DFT results

| Compound | Space group | Case | Method | Remark | Result | lab value |
|---|---|---|---|---|---|---|
| B4AlSb3As2 | Imm2 | - | SevenNet-0 (machine-learned potential) | - | minimum optical phonon frequency ω_min at the Γ point (imaginary modes negative) 67.90 cm-1 | - |
| Ag2MgGeSeTe3 | Cm | - | B3PW91 | - | calculated Eg^dir 1.096 eV | - |
| Ca2Ga4Se7S | Pm | - | DFT (PBEsol) | - | formation energy from the elements -1.0 eV/atom | - |
| CsKRb2Li4Te4 | I4mm | - | optPBE-vdW | - | bulk modulus B 19 GPa | - |
| Sr2Pd2SbAs | C2/m | - | AM05 | doubtful: it includes the strain energy of another functional's geometry | formation energy referenced to the P63/mmc phases of SrPdSb and SrPdAs 5.869 meV per atom | - |
| HfTaIr2 | Pm | - | SG4 | - | density of states N(E) averaged over approximately EF ± 0.2 eV 0.579 states/eV per atom; average band velocity magnitude at EF 3.997 10⁵ m/s | - |
| MgTlSb | P4/nmm | - | GLLB-SC | - | conduction-band effective mass 0.23 m_0 | - |
| NiRe2O8 | P-3m1 | +3% equibiaxial strain in (0001) | r²SCAN+rVV10+SOC | - | largest on-site spin moment 1.714 μB; largest absolute orbital contribution to an atom's magnetic moment 0.113 μB | - |
| CsRbKP | F-43m | - | DFT (PBEsol) | without LO-TO splitting | ω_max(Γ) 116 cm-1 | - |
| GaAlPSb | I212121 | - | DFT (PBEsol) | without LO-TO splitting | ω_max(Γ) 382 cm-1 | - |
| L12 CrPt3 | Pm-3m | +1.5% biaxial strain in the (110) plane | r2SCAN meta-GGA | - | net spin moment 0.8 μ_B/atom | unstrained Cr0.25Pt0.75 (Pm-3m): saturation moment per atom 0.63 μB (spontaneous magnetization) |
| AlB2N3 | I-4m2 | at 3 gigapascals | G0W0+BSE | - | binding energy of the first direct exciton 0.303 eV; 589 nm refractive index with excitonic contributions included 2.126 | - |
| Au2AgGa | I4/mmm | fixed Pt2AgGa cell | r2SCAN meta-GGA | doubtful | average band velocity magnitude at EF 12.65 10⁵ m/s | - |
| ZrMoSi | Pnma | - | r2SCAN meta-GGA | - | mass per unit volume 7.061 g/cm³; nearest-neighbor distance averaged over all atoms 2.600 Å; length of lattice vector a 6.980 Å; lattice constant b 3.530 Å; c 8.218 Å; mean distance d_avg of the 4 nearest atoms from the Mo site 2.593 Å | - |
| IrRh2Ga3 | P4/mmm | - | DFT-LDA | - | calculated bandgap energy 0.0 eV | - |
| Ga2Te5 | I4/m | - | DFT (PBEsol) | - | formation energy from the elements -0.2 eV/atom | - |